crystal  space group  case  theory  remark  result  experimental value
rock-salt BaS  Fm-3m  (110) surface, 4.4 Å film  PBE0@PBE  -  electron affinity 1.00 eV  BaS (cubic, Fm-3m): electron affinity = 0.84 eV (800 K)
rutile-type palladium(II) fluoride  -  -  GGA-PBEsol  -  volume 13.5 Å³ per atom  volume = 13.64 Å³/atom (diffraction)
Mn₃SeTe₂  P3̄m1  neutral Te-on-Se antisite, 24-atom cell, from the pure elements  DFT-LDA  doubtful: it includes the strain energy of another functional's geometry  formation energy 0.73 eV  -
SnSi₅C₄Ge₂  P3m1  -  GGA-PBEsol  -  density of states within about 0.4 eV of the Fermi level 0.186 states/eV per atom  -
WSSe  -  sheet  r²SCAN  -  lattice constant a 3.246 Å; height between the outermost atoms 3.220 Å  -
LaLuO₃ (lanthanum lutetium oxide)  P2₁/m  (010) facet, 7.5 Å film  HSE06@PBE  -  ionization potential 5.72 eV  -
BeCo  Pm-3m  (110) surface, 5.5 Å film  GGA-PBE  -  surface energy 2.73 J/m²  -
SiO₂ (silicon dioxide)  P1  Ga incorporated on the Si sublattice (site 1 of 4), 1 in 8  WC  -  net spin moment of the cell 1 μB; largest spin moment on one atom 0.247 μB  -